| compound | space group | case | functional | remark | result | experiment |
|---|---|---|---|---|---|---|
| Sr$_{2}$BiNbO$_{6}$ (strontium bismuth niobium oxide) | No. 123 | - | DFT-PBE | - | density of states within about 0.2 eV of the Fermi energy 0.127 states/eV per atom | - |
| LiVNCl | No. 187 | - | PBE+D3(BJ) | - | density of states within about 0.2 eV of the Fermi energy 0.460 states/eV per atom; spin polarisation of the electronic states near the Fermi level 14.39 %; maximum spin magnetic moment on a single atom 0.733 μ_B | - |
| HfWTi$_{2}$Si$_{4}$ (hafnium tungsten titanium silicide) | No. 6 | (010) biaxial strain, ε = +1% | DFT-r2SCAN | - | density of states within about 0.2 eV of the Fermi energy 0.474 states/eV per atom; energy relative to the unstrained structure 2.459 meV per atom; mean in-plane normal stress in the tension-positive convention 2.670 GPa | - |
| intermetallic RuNi | No. 123 | ε_[100] = +3%, uniaxial | WC | - | density of states within about 0.2 eV of the Fermi energy 1.343 states/eV per atom; mean carrier speed at the Fermi energy 3.830 10⁵ m/s | - |
| SnPbGe$_{2}$ (tin lead germanide) | No. 31 | (001) biaxial strain, ε = -3% | LAK | - | density of states within about 0.2 eV of the Fermi energy 0.061 states/eV per atom | - |
| intermetallic AgCo$_{3}$ | No. 221 | - | DFT-r2SCAN | - | density of states within about 0.2 eV of the Fermi energy 0.684 states/eV per atom; mean carrier speed at the Fermi energy 3.695 10⁵ m/s; spin polarisation of the electronic states near the Fermi level -65.71 %; maximum spin magnetic moment on a single atom 2.005 μ_B | - |
| WP | F-43m | - | TPSS | - | density of states within about 0.2 eV of the Fermi energy 1.379 states/eV per atom; mean carrier speed at the Fermi energy 3.512 10⁵ m/s | - |
| intermetallic MgAg$_{4}$Cd$_{2}$Sn | No. 166 | ε_[0001] = -1%, uniaxial | TPSS | - | density of states within about 0.2 eV of the Fermi energy 0.267 states/eV per atom | - |
| CoFePBr | - | nanosheet, cell parameters taken from MnFePBr | DFT-PBE | - | density of states within about 0.2 eV of the Fermi energy 0.831 states/eV per atom; spin polarisation of the electronic states near the Fermi level -17.77 %; maximum spin magnetic moment on a single atom 1.861 μ_B | - |
| CaZrCo$_{4}$Si$_{4}$ (calcium zirconium cobalt silicide) | No. 12 | -2.25% uniaxial deformation along [010], cell otherwise fixed | DFT (LDA) | doubtful: the average over energy may be far from the value at the Fermi level itself, and can even change the other way | density of states within about 0.2 eV of the Fermi energy 0.540 states/eV per atom | - |
| intermetallic Ag$_{3}$Cu$_{3}$Al$_{2}$ | No. 166 | (0001) biaxial strain, ε = -3.6% | DFT-PBEsol | doubtful: the k-mesh, or the interpolation on it, may be too coarse | density of states within about 0.2 eV of the Fermi energy 0.265 states/eV per atom | - |
| intermetallic Fe$_{7}$Co | No. 229 | - | DFT-PBEsol | - | density of states within about 0.2 eV of the Fermi energy 0.837 states/eV per atom; spin polarisation of the electronic states near the Fermi level 26.46 %; maximum spin magnetic moment on a single atom 2.330 μ_B | - |
| intermetallic RuCuGa$_{4}$ | No. 47 | (001)-plane biaxial strain: +1.5%, cell clamped out of plane | DFT (LDA) | - | density of states within about 0.2 eV of the Fermi energy 0.366 states/eV per atom; energy relative to the unstrained structure 4.967 meV per atom; mean in-plane normal stress in the tension-positive convention 3.629 GPa | - |
| Pt$_{6}$GeSi$_{2}$ | No. 174 | - | LAK | - | density of states within about 0.2 eV of the Fermi energy 0.185 states/eV per atom | - |
| CuFeOTe | No. 156 | - | DFT-r2SCAN | not the ground state | density of states within about 0.2 eV of the Fermi energy 0.510 states/eV per atom; mean carrier speed at the Fermi energy 3.242 10⁵ m/s; spin polarisation of the electronic states near the Fermi level -50.33 %; maximum spin magnetic moment on a single atom 3.328 μ_B | - |
| scandium monoarsenide (ScAs) | No. 225 | cell parameters taken from ScP | DFT-PBE | - | density of states within about 0.2 eV of the Fermi energy 0.135 states/eV per atom | - |
| NbWTe4 | - | sheet | DFT-r2SCAN | - | density of states within about 0.2 eV of the Fermi energy 0.572 states/eV per atom | - |
| Cr2TiS4 | C2/m | +1% uniaxial strain along [001] | DFT-PBEsol | - | density of states within about 0.2 eV of the Fermi energy 0.518 states/eV per atom; spin polarisation of the electronic states near the Fermi level 28.23 %; maximum spin magnetic moment on a single atom 2.428 μ_B; energy relative to the unstrained structure 0.597 meV per atom; uniaxial stress (tension positive) 1.175 GPa | - |
| tetrataenite (FeNi) | - | (001) biaxial strain, ε = +2% | AM05 | - | density of states within about 0.2 eV of the Fermi energy 0.653 states/eV per atom; mean carrier speed at the Fermi energy 4.535 10⁵ m/s; spin polarisation of the electronic states near the Fermi level -43.65 %; maximum spin magnetic moment on a single atom 2.601 μ_B; energy relative to the unstrained structure 6.732 meV per atom; mean in-plane normal stress in the tension-positive convention 4.959 GPa | unstrained FeNi (alloy, Fm-3m): ordered moment 2.6 μB (for Fe, neutron diffuse scattering) |
| B2 nickel monoaluminide | No. 221 | - | DFT-r2SCAN | - | density of states within about 0.2 eV of the Fermi energy 0.401 states/eV per atom; mean carrier speed at the Fermi energy 7.551 10⁵ m/s; energy relative to the CuPt-type phase -275.1 meV per atom | - |
| SnPb$_{5}$Si$_{2}$ (tin lead silicide) | No. 156 | pressurized to 6 GPa | DFT-r2SCAN | - | density of states within about 0.2 eV of the Fermi energy 0.156 states/eV per atom | - |
| intermetallic PdCd$_{3}$ | No. 221 | - | DFT-r2SCAN | - | density of states within about 0.2 eV of the Fermi energy 0.294 states/eV per atom; mean carrier speed at the Fermi energy 12.76 10⁵ m/s; shear modulus (VRH average) 26.63 GPa; Young's modulus E in the Hill approximation 73.06 GPa; single-crystal elastic constant C11 111.3 GPa; single-crystal elastic constant C12 86.67 GPa | - |
| B31 nickel monosilicide | - | - | DFT-r2SCAN | - | density of states within about 0.2 eV of the Fermi energy 0.258 states/eV per atom | - |
| IrCoGe (iridium cobalt germanide) | No. 194 | pressurized to 3 GPa | optB88-vdW | - | density of states within about 0.2 eV of the Fermi energy 0.685 states/eV per atom | - |
| BaCaRu2O6 | P4/mmm | - | DFT-PBE | - | density of states within about 0.2 eV of the Fermi energy 0.462 states/eV per atom; spin polarisation of the electronic states near the Fermi level -4.76 %; maximum spin magnetic moment on a single atom 1.280 μ_B | - |
| Pd$_{3}$Ni$_{3}$GeSi$_{2}$ | No. 174 | (0001) biaxial strain, ε = +1.5% | SCAN | - | density of states within about 0.2 eV of the Fermi energy 0.249 states/eV per atom | - |
| Mn$_{2}$Fe$_{2}$N (manganese iron nitride) | No. 65 | - | DFT-PBE | doubtful | density of states within about 0.2 eV of the Fermi energy 0.991 states/eV per atom; spin polarisation of the electronic states near the Fermi level -0.16 % | - |
| Ni$_{3}$Te$_{2}$ (nickel telluride) | No. 11 | - | WC | - | density of states within about 0.2 eV of the Fermi energy 0.806 states/eV per atom | - |
| CoNiGe$_{2}$ (cobalt nickel germanide) | No. 31 | cell parameters taken from CoNiSi$_{2}$ | DFT-r2SCAN | - | density of states within about 0.2 eV of the Fermi energy 0.330 states/eV per atom | - |
| TaNbN$_{2}$ (tantalum niobium nitride) | No. 187 | (0001)-plane biaxial strain: +3%, cell clamped out of plane | LDA (VWN) | - | density of states within about 0.2 eV of the Fermi energy 0.224 states/eV per atom; mean carrier speed at the Fermi energy 4.628 10⁵ m/s | - |
| TaVC$_{2}$ (tantalum vanadium carbide) | No. 187 | - | DFT-PBEsol | - | density of states within about 0.2 eV of the Fermi energy 0.555 states/eV per atom; mean carrier speed at the Fermi energy 4.568 10⁵ m/s | - |
| Ti3Co3Ge2Si | P-6 | +2% biaxial strain in the (0001) plane | DFT-PBEsol | - | density of states within about 0.2 eV of the Fermi energy 0.926 states/eV per atom; energy relative to the unstrained structure 8.547 meV per atom; mean in-plane normal stress in the tension-positive convention 4.782 GPa | - |